DFT results

Q: What does SevenNet-l3i5 (machine-learned potential) give for HgMn2SeTe2 in P3m1 (remark: not the ground state)?
A: The bulk modulus K is 41 GPa.

Task: estimate the GFN1-xTB (tight binding) result for As3Ga7P4 in R3.
Answer: bulk modulus K 64 GPa

Q: What does PET-MAD-S 1.6 (machine-learned potential) give for Al5AsN2Sb2 in C2?
A: The bulk modulus K is 89 GPa.

Q: What does PET-OMat-S (machine-learned potential) give for Co2GeS2Se in P21?
A: The bulk modulus K is 128 GPa.

Q: What does PET-OMat-S (machine-learned potential) give for C7GeSi6 in I-4m2?
A: The bulk modulus K is 202 GPa.

Q: What does PET-MAD-S 1.6 (machine-learned potential) give for MoPtS4 in Imma?
A: The bulk modulus K is 56 GPa.

Q: What does PET-OMat-S (machine-learned potential) give for Cd3Be2S5 in R3m?
A: The bulk modulus K is 60 GPa.

Q: What does PET-MAD-S 1.6 (machine-learned potential) give for ordered Sn0.5625Si0.4375 in Pm?
A: The bulk modulus K is 54 GPa.

Task: estimate the MACE-MPA-0 (machine-learned potential) result for zinc-blende BP in F-43m.
Answer: bulk modulus K 149 GPa
In experiments on it, the bulk modulus is 173 GPa (zinc blende, elastic measurements).

Task: estimate the PET-OMat-S (machine-learned potential) result for BaCsI3 in Pm-3m.
Answer: bulk modulus K 11 GPa

Task: estimate the PET-OMat-S (machine-learned potential) result for rock-salt CrN in Fm-3m (remark: not the ground state).
Answer: bulk modulus K 200 GPa
Measurements on CrN (Fm-3m) find a bulk modulus of 257 GPa (powder, 300 K, synchrotron X-ray diffraction in a large-volume press).

Q: What does MACE-MPA-0 (machine-learned potential) give for Nb2Ru5Ti3 in P2/m?
A: The bulk modulus K is 215 GPa.

Q: What does PET-OMat-S (machine-learned potential) give for O4TaV in Pmmm?
A: The bulk modulus K is 196 GPa.

Task: estimate the PET-MAD-S 1.6 (machine-learned potential) result for Ge2NbSi6W3 in Cm.
Answer: bulk modulus K 181 GPa

Task: estimate the rVV10 result for Ge2S5Sc2 in P-3m1.
Answer: bulk modulus K 46 GPa

Task: estimate the rigid-ion Morse (force field) result for ordered SrZr0.5Ti0.5O3 in P4/mcc.
Answer: bulk modulus K 162 GPa

Task: estimate the PBE result for half-Heusler NiSiTi.
Answer: bulk modulus K 159 GPa

Task: estimate the PBEsol result for Ga2RhRu in Fm-3m.
Answer: bulk modulus K 223 GPa

Q: What does PBE give for ordered SnS0.5Se0.5 in R-3m?
A: The bulk modulus K is 51 GPa.

Task: estimate the PET-OMat-S (machine-learned potential) result for Co3SeSn2S in R3m.
Answer: bulk modulus K 97 GPa

Task: estimate the PET-OMAD-S (machine-learned potential) result for Ga4In3Sb7 in R3m.
Answer: bulk modulus K 44 GPa

Q: What does PET-MAD-S 1.6+D3(BJ) (machine-learned potential) give for In3GaSe3S in P3m1?
A: The bulk modulus K is 31 GPa.

Q: What does EAM (force field) give for TaW in Cmmm?
A: The bulk modulus K is 248 GPa.

Q: What does PET-MAD-S 1.6 (machine-learned potential) give for ordered AlSe0.5S0.5 in Pmn21?
A: The bulk modulus K is 38 GPa.

Task: estimate the PET-OMat-S (machine-learned potential) result for CoHf2Pt3Si4 in C222.
Answer: bulk modulus K 183 GPa

Q: What does SevenNet-l3i5 (machine-learned potential) give for Co6FeMn in P4/mmm?
A: The bulk modulus K is 182 GPa.

Q: What does MACE-MPA-0 (machine-learned potential) give for Co2PdRuSi8 in P4/mmm?
A: The bulk modulus K is 166 GPa.

Task: estimate the MACE-MPA-0 (machine-learned potential) result for AlCoRhTi in P4mm.
Answer: bulk modulus K 190 GPa

Task: estimate the PET-OMat-S (machine-learned potential) result for CN2NbW2 in Cm (Cm-ordered, unlike-pair fraction 67%).
Answer: bulk modulus K 313 GPa

Q: What does PBE+D3(BJ) give for PtSSe in P-3m1?
A: The bulk modulus K is 66 GPa.

Task: estimate the MACE-MPA-0+D3(BJ) (machine-learned potential) result for AlN2Y in P-4m2.
Answer: bulk modulus K 133 GPa

Q: What does r2SCAN+rVV10 give for PbSiS4 in P-4m2?
A: The bulk modulus K is 32 GPa.